Task: estimate the rVV10 result for S substituting for Cl in FeOCl [P2/c] (1 in 12).
Answer: lattice constant a 3.409 Å, lattice constant b 7.779 Å, lattice constant c 4.946 Å, mean distance from the doped site to its 2 nearest neighbours 2.157 Å and change in volume per atom -1.087 %

Task: estimate the PBE result for Ba4ZrSnTi2O12 [Pmm2, #25].
Answer: calculated band gap 2.7 eV

Task: estimate the MACE-MPA-0 (machine-learned potential) result for a lead substitutional on hafnium in HfTiBN [R3m, #160] (on 1 of 7 sublattice sites).
Answer: substitution energy 5.5 eV

Q: What does PET-MAD-S 1.6 (machine-learned potential) give for SnSi3 [Pmma, #51]?
A: The volume is 23 Å³/atom.

Q: What does HSE03 give for a 2D sheet of Sb4SeS5 (remark: doubtful)?
A: The ionization energy is 6.2 eV.

Q: What does PBE give for a 2D sheet of FeNi3S4?
A: The net moment is 0.1 μB/atom.

Task: estimate the MACE-MPA-0 (machine-learned potential) result for the (001) surface of MgPb [Pmma] (21.4 Å film).
Answer: surface energy 0.4 J/m2

Task: estimate the r²SCAN result for a (11-20) slab of PbSnSeTe [R3m, #160] (t_film = 6.6 Å).
Answer: calculated band gap 0.5 eV

Q: What does r²SCAN give for a germanium substitutional on arsenic in B3PAs2 [Imm2, #44] (on 1 of 10 sublattice sites)?
A: The lattice constant a is 3.319 Å, the lattice constant b is 9.961 Å, the lattice constant c is 4.709 Å, the mean distance from the doped site to its 4 nearest neighbours is 2.075 Å and the change in volume per atom is -0.057 %.

Q: What does PBE+D3(BJ) give for a sheet of HfSSe [P3m1] (3 layers)?
A: The cleavage energy is 0.5 J/m2.

Task: estimate the rigid-ion Morse (force field) result for anatase-type ZrO2.
Answer: volume 14 Å³/atom
In experiments on ZrO2 (P21/c), the volume is 11.73 Å³/atom (298 K, diffraction).

Q: What does PBEsol give for a (100) slab of RuVO4 [Cmmm, #65] (t_film = 6.5 Å)?
A: The surface energy is 1.1 J/m2.

Task: estimate the PET-MAD-S 1.6 (machine-learned potential) result for a neutral vacancy on the arsenic sublattice in rock-salt ScAs (As-rich case, periodic cell with 32 atoms).
Answer: defect formation energy 3.6 eV

Task: estimate the PBEsol+D3(BJ) result for a tin substitutional on aluminum (site 2 of 3) in Al3GaO6 [R3, #146] (8.33% Sn doping).
Answer: net spin moment of the cell 0.926 μB and largest spin moment on one atom 0.250 μB

Q: What does rev-vdW-DF2 give for a (11-20) slab of Ti3AlN4 [P3m1, #156] (t_film = 4.8 Å)?
A: The calculated band gap is 0.0 eV.

Task: estimate the PET-OMAD-S (machine-learned potential) result for a (010) slab of MgSc2GeO6 [P21/c, #14] (t_film = 10.6 Å).
Answer: surface energy 1.5 J/m2